First-principles data

At the PBEsol+SOC level, AgCuF6 in R-3, no. 148 (remark: doubtful: the run may have ended in a false, metastable or unconverged electronic or spin state) shows a maximum atom-resolved spin moment of 0.001 Bohr magnetons.

According to PBEsol+SOC, Ag2GeMnS4 in I-4, no. 82 has a maximum atom-resolved spin moment of 4.142 Bohr magnetons and a maximum absolute local orbital moment of 0.002 Bohr magnetons.

According to LDA+U, HfO7Si2V in C2, no. 5 (at 1.5 GPa) has a maximum atom-resolved spin moment of 2.716 Bohr magnetons.

According to optB88-vdW, Ag2Br6Ru in R-3, no. 148 has a maximum atom-resolved spin moment of 1.034 Bohr magnetons.

At the HSE06 level, NaRhF6 in R-3 shows a maximum atom-resolved spin moment of 1.363 Bohr magnetons.

According to TASK, Br6CaMn in C2, no. 5 has a maximum atom-resolved spin moment of 3.613 Bohr magnetons.

According to r2SCAN, BaMnO6W in P312, no. 149 (-1% uniaxial strain along [11-20]) has a maximum atom-resolved spin moment of 2.644 Bohr magnetons, a ΔE vs. the undeformed cell of 0.649 meV/atom and a uniaxial stress (tension positive) of -1.424 GPa.

According to r2SCAN, Fr2MoOI5 in I4mm (remark: not the ground state) has a maximum atom-resolved spin moment of 0.463 Bohr magnetons.

At the PBEsol level, Mn2O6SbSc in R3, no. 146 (remark: not the ground state) shows a maximum atom-resolved spin moment of 4.175 Bohr magnetons. When Mn2O6SbSc (R3) is measured, the ordered moment is 4.62 μB (for Mn, 4 K, neutron powder diffraction).

According to HISS, Ag3Ru in P-6m2, no. 187 (on the lattice of RuRh3) (remark: doubtful) has a maximum atom-resolved spin moment of 1.335 Bohr magnetons.

At the PBEsol0 level, RbNiAsF6 in P3 (on the lattice of RbNiSbF6) shows a maximum atom-resolved spin moment of 1.759 Bohr magnetons.

According to r²SCAN+rVV10, wolframite-type NiMoO4 in P2/c (+1.2% uniaxial strain along [100]) (remark: not the ground state) has a maximum atom-resolved spin moment of 1.673 Bohr magnetons. Experiment gives unstrained NiMoO4 (C2/m) an ordered moment of 1.45 μB (for Ni, 1.5 K, neutron powder diffraction).

At the optB86b-vdW+U level, CaF6Mn in R-3, no. 148 (-1.5% uniaxial strain along [0001]) shows a maximum atom-resolved spin moment of 2.907 Bohr magnetons.

According to r2SCAN, CaF6Rh in R-3, no. 148 has a maximum atom-resolved spin moment of 0.646 Bohr magnetons.

According to PBEsol+U, F6NiZr in R-3, no. 148 has a maximum atom-resolved spin moment of 1.859 Bohr magnetons.

At the HSE06 level, CdMn2O4Zn in I-42m, no. 121 (remark: not the ground state) shows a maximum atom-resolved spin moment of 4.282 Bohr magnetons.

According to r2SCAN, defect chalcopyrite manganese thiogallate (+3% biaxial strain in the (001) plane, other dimensions held) has a maximum atom-resolved spin moment of 4.418 Bohr magnetons, a ΔE vs. the undeformed cell of 10.83 meV/atom and an average in-plane stress (σ_xx + σ_yy)/2 (tensile > 0) of 2.500 GPa.

According to AM05, wolframite nickel(II) tungstate (remark: not the ground state) has a maximum atom-resolved spin moment of 1.517 Bohr magnetons. Measurements on NiWO4 (P2/c) find an ordered moment of 2.25 μB (for Ni, by neutron diffraction, on a single crystal).

According to PBEsol, Ba2V3O9 in P21 (-1% biaxial strain in the (001) plane) has a maximum atom-resolved spin moment of 0.712 Bohr magnetons, a ΔE vs. the undeformed cell of 1.141 meV/atom and an average in-plane stress (σ_xx + σ_yy)/2 (tensile > 0) of -1.256 GPa.

At the TASK level, HfO4V2 in I41/amd, no. 141 shows a maximum atom-resolved spin moment of 2.534 Bohr magnetons.

According to PBEsol, CrO2Sn in P63/mmc, no. 194 (+1.5% biaxial strain in the (11-20) plane, other dimensions held) has a maximum atom-resolved spin moment of 2.564 Bohr magnetons, a ΔE vs. the undeformed cell of 6.059 meV/atom and an average in-plane stress (σ_xx + σ_yy)/2 (tensile > 0) of 4.793 GPa.

At the HSE06 level, rhombohedral LaFeO3 in R-3c (-3% uniaxial strain along [0001]) shows a maximum atom-resolved spin moment of 4.179 Bohr magnetons. Experimentally, unstrained LaFeO3 (Pnma) has an ordered moment of 4 μB (for Fe, 290 K, neutron powder diffraction).

According to PBEsol+SOC, Co2GaLiSe4 in I-42m, no. 121 has a maximum atom-resolved spin moment of 2.049 Bohr magnetons and a maximum absolute local orbital moment of 0.167 Bohr magnetons.

According to HSE06, Fe3LiNa2O6 in C2/m, no. 12 has a maximum atom-resolved spin moment of 4.166 Bohr magnetons.

At the HISS level, MgO3V in Cmcm, no. 63 (-2% uniaxial strain along [001]) shows a maximum atom-resolved spin moment of 0.781 Bohr magnetons, a ΔE vs. the undeformed cell of 3.994 meV/atom and a uniaxial stress (tension positive) of -4.675 GPa.

At the r2SCAN level, Br4Cs2F2KMo in I4/mmm, no. 139 (remark: doubtful: two programs disagree under PBEsol) shows a maximum atom-resolved spin moment of 1.871 Bohr magnetons.

According to r²SCAN+D3(BJ), Br3ClV in Pmn21, no. 31 (at 2 GPa) has a maximum atom-resolved spin moment of 0.974 Bohr magnetons.

According to LDA, CoNbSi in F-43m, no. 216 (on the lattice of VCoSi) has a maximum atom-resolved spin moment of 0.000 Bohr magnetons.

According to r2SCAN, F4FeLi in I-4, no. 82 has a maximum atom-resolved spin moment of 3.977 Bohr magnetons.

According to HISS, FeTe4Zn3 in P-42m, no. 111 has a maximum atom-resolved spin moment of 3.684 Bohr magnetons.

At the SOGGA level, BaNiO4Sr2 in C2/c, no. 15 shows a maximum atom-resolved spin moment of 1.248 Bohr magnetons and an enthalpy of mixing ΔH_mix from the R-3c end members Ba3NiO4 and Sr3NiO4 of 14.98 meV/atom.

At the M06-SX level, cubic perovskite strontium ferrate(IV) in Pm-3m, no. 221 shows a maximum atom-resolved spin moment of 3.811 Bohr magnetons. As measured, it has an ordered moment of 2.96 μB (for Fe, at 2 K, by neutron diffraction, on a single crystal).